Calculated properties

Experimentally, unstrained C8H8N18O8 (P-1) has a volume of 10.31 Å³/atom (85 K, diffraction). C8H8N18O8 (P-1) (-1% biaxial strain in the (001) plane) was studied in HSE06+D3, where its atomic volume equals 10 A^3/atom.
ilmenite-type zinc metatitanate (R-3) (-1% [0001] uniaxial strain) was studied in HSE06+BSE, where its binding energy E_b of the lowest-energy direct exciton equals 0.418 eV, its lowest bright exciton energy equals 4.468 eV and its refractive index at 589 nm including excitonic effects equals 2.399.
Within PET-OMat-S (machine-learned potential), Cd3Sn2Se3TeS (Cm) (remark: without LO-TO splitting) is found to have a maximum zone-center phonon frequency (no LO-TO splitting) of 266 cm-1.
When Nb2O5 (orthorhombic, Pbam) is measured, the band gap is 3.5 eV. Within DFT-r2SCAN, N-niobia is found to have a computed minimum direct energy gap of 2.576 eV.